DFT results

At the PBEsol level, cubic Ca₃Ga in Fm3̄m shows a mean atomic volume of 29.1 Å³ per atom.
According to PBE, hexagonal SnO₂ in P6₂22 has a mean atomic volume of 23.2 Å³ per atom. When SnO2 (P42/mnm) is measured, the volume is 11.97 Å³/atom (diffraction).